Calculated properties

## monoclinic NbFe9O16 (P2_1)
r2SCAN+U results
max. atomic moment: 3.96 Bohr magnetons
magnetisation μ_0M: 0.00 T
min(E_non-FM) − E_FM: -172 meV per magnetic atom

## Sc3CoC4H (Immm)
DFT (r2SCAN) results
net magnetization: 0.00 μB/atom

## tetragonal Tc2SrBaO6 (P4/mmm)
DFT (r2SCAN) results
max. atomic moment: 1.45 Bohr magnetons
magnetisation μ_0M: 0.00 T
min(E_non-FM) − E_FM: -411.2 meV per magnetic atom

## tetragonal Pb2RbBr5 (I4/mcm)
hybrid DFT (HSE06) results
calculated minimum direct energy gap: 3.96 eV
measured: optical gap 3.47 eV (polarized optical absorption edge)

## CsTlPdF6 (F-43m)
hybrid DFT (HSE06) results
calculated bandgap energy: 3.53 eV

## hexagonal Zn2Ni3Sm (P6/mmm)
DFT (PBE) results
shear modulus of elasticity: 59 GPa
Young modulus: 151 GPa

## tetragonal SnCd2RbP3 (P4_2/mmc)
DFT (r2SCAN) results
net magnetization: 0.00 μB/atom

## rhombohedral AlMg2BiO6 (R3)
Slack's formula on r2SCAN's elastic constants results
lattice thermal conductivity at 300 K from the Slack model: 18.5 W/mK

## tetragonal MgAc2O4 (I4/mmm)
DFT (r2SCAN) results
crystallographic density D_x: 7.99 g/cm³
E_coh: 6.15 eV atom⁻¹

## tetragonal CuMnBaP2 (I-4m2)
DFT (r2SCAN) results
net magnetization: 0.80 μB/atom

## ScAlCO (P63mc)
hybrid DFT (HSE06) results
calculated bandgap energy: 2.17 eV

## trigonal ZnCo3H (P3m1)
DFT (PBEsol) results
ΔE_f: -0.04 eV atom⁻¹

## monoclinic OsScPbSrO6 (Cm)
DFT (r2SCAN) results
net magnetization: 0.00 μB/atom

## rhombohedral ScNaS2 (R-3m)
DD-RSH-CAM results
calculated smallest vertical gap relative to the band gap E_g, both from DD-RSH-CAM: 1.12 eV

## monoclinic TiCoLi4O6 (C2/m)
PBEsol+DMFT at 600 K, paramagnetic results
largest instantaneous local magnetic moment along one axis from DMFT: 1.56 Bohr magnetons
maximum persistent local magnetic moment along one axis in the paramagnetic state (DMFT): 1.0 Bohr magnetons
calculated energy gap of the paramagnetic state from dynamical mean-field theory: 0.3 eV

## cubic BiAuBa2 (Fm-3m)
DFT (r2SCAN) results
partial charge on gold from Bader analysis: -1.03 e

## cubic VCu6O8Br (Fm-3m)
DFT (r2SCAN) results
max. atomic moment: 1.57 Bohr magnetons
magnetisation μ_0M: 0.26 T
Fermi-level spin polarization magnitude: 100 %
min(E_non-FM) − E_FM: -5 meV per magnetic atom

## monoclinic MoVLiO6 (Cm)
DFT (r2SCAN) results
crystallographic density D_x: 3.96 g/cm³
E_hull (compound itself excluded from the hull): 11 meV/atom
E_coh: 5.53 eV atom⁻¹

## monoclinic GaAu2Dy (P2_1/c)
DFT (PBE) results
remark: 4f levels left out
calculated bandgap energy: 0.00 eV

## tetragonal lithium monosilicide (I4_1/a)
DFT (PBE) results
cell volume per atom: 15.7 Å³/atom
measured: volume 15.70 Å³/atom (293 K, diffraction)

## tetragonal BaB2C2 (I4/mcm), spin polarization neglected
DFT (r2SCAN) results
ΔE_f: -0.30 eV atom⁻¹

## BaNiSi2O6 (C2/c)
r2SCAN+U results
crystallographic density D_x: 4.74 g/cm³
E_hull (compound itself excluded from the hull): 41 meV/atom

## monoclinic CuCs2Sb (C2/m)
hybrid DFT (HSE06) results
calculated minimum direct energy gap: 1.57 eV

## monoclinic HgBF4 (C2)
DFT (r2SCAN) results
ΔE_f: -2.51 eV atom⁻¹